{"compound": "ZnPbP14", "space_group": "Pnma", "method": "r2SCAN", "calculated band-gap energy [eV]": 1.4}
{"compound": "NaLi2VO4", "space_group": "I-42m", "method": "HSE06", "calculated band-gap energy [eV]": 5.4}
{"compound": "LiCuSb", "space_group": "F-43m", "method": "r2SCAN", "calculated band-gap energy [eV]": 0.0}
{"compound": "RbLi3TiSe4", "space_group": "P-43m", "method": "HSE06", "calculated band-gap energy [eV]": 3.4}
{"compound": "Cs3AgAuI5", "space_group": "Pnma", "method": "HSE06", "calculated band-gap energy [eV]": 3.6}
{"compound": "tungsten diselenide", "space_group": "P-6m2", "method": "HSE06", "calculated band-gap energy [eV]": 1.9, "experimental value": "WSe2 (P-6m2): optical gap = 1.74 eV (film, 1 layer, 0 K, photoluminescence of the neutral exciton)"}
{"compound": "ZrSeS2", "space_group": "P2_1/m", "method": "HSE06", "calculated band-gap energy [eV]": 1.7}
{"compound": "Zn3WN4", "space_group": "P-43m", "system": "start: r²SCAN", "method": "GW (G₀W₀@r2SCAN)", "calculated band-gap energy [eV]": 3.1, "experimental value": "Zn3WN4 (Pmn21): band gap = 4.0 eV (powder, diffuse reflectance)"}
{"compound": "BiAl2Te2", "space_group": "P-3m1", "method": "r2SCAN+D4", "calculated band-gap energy [eV]": 0.3}
{"compound": "RbAuP", "space_group": "Cmce", "method": "HSE06 with spin-orbit coupling", "calculated band-gap energy [eV]": 1.2}
{"compound": "BeAl2S4", "space_group": "I-4", "method": "HSE06", "calculated band-gap energy [eV]": 3.9}
{"compound": "CaSnTe2", "space_group": "Pm", "method": "HSE06", "calculated band-gap energy [eV]": 0.6}
{"compound": "beta-BaZn2P2", "method": "HSE06", "calculated band-gap energy [eV]": 0.5}
{"compound": "NaSmSe2", "space_group": "R-3m", "method": "DD-RSH-CAM", "remark": "4f levels left out", "calculated band-gap energy [eV]": 3.0}
{"compound": "BiInSe3", "space_group": "R3m", "method": "HSE06", "calculated band-gap energy [eV]": 1.4, "experimental value": "BiInSe3 (alloy, R-3m): band gap = 0.85 eV (film, optical)"}
{"compound": "strontia", "space_group": "P6_3/mmc", "method": "HSE06", "calculated band-gap energy [eV]": 4.0, "experimental value": "SrO (rocksalt, Fm-3m): band gap = 6.1 eV (powder, O K-edge XES and XAS)"}
{"compound": "sodium tantalum oxide", "space_group": "R3m", "method": "r2SCAN", "calculated band-gap energy [eV]": 2.9, "experimental value": "NaTaO3 (perovskite): band gap = 4.0 eV (undoped photocatalyst)"}
{"compound": "KF3", "space_group": "P4/mbm", "method": "r2SCAN", "calculated band-gap energy [eV]": 3.0}
{"compound": "Ba3TiS5", "space_group": "Pnma", "method": "r2SCAN+rVV10", "calculated band-gap energy [eV]": 2.0}
{"compound": "LiGaSe2", "space_group": "I-42d", "method": "HSE06", "calculated band-gap energy [eV]": 3.2, "experimental value": "band gap = 3.4 eV (powder, optical band gap)"}
{"compound": "cesium germanium triiodide", "space_group": "Amm2", "method": "G0W0 with spin-orbit coupling", "calculated band-gap energy [eV]": 1.3, "experimental value": "CsGeI3 (phase not stated): band gap = 1.63 eV (direct)"}
{"compound": "SrMgH2F2", "space_group": "Cmc2_1", "method": "HSE06", "calculated band-gap energy [eV]": 4.9}
{"compound": "delafossite AgScO2", "space_group": "R-3m", "method": "HSE06", "calculated band-gap energy [eV]": 3.5, "experimental value": "optical gap = 3.8 eV (powder, diffuse reflectance)"}
{"compound": "Mg4ScO4N", "space_group": "I4/m", "method": "HSE06", "calculated band-gap energy [eV]": 4.6}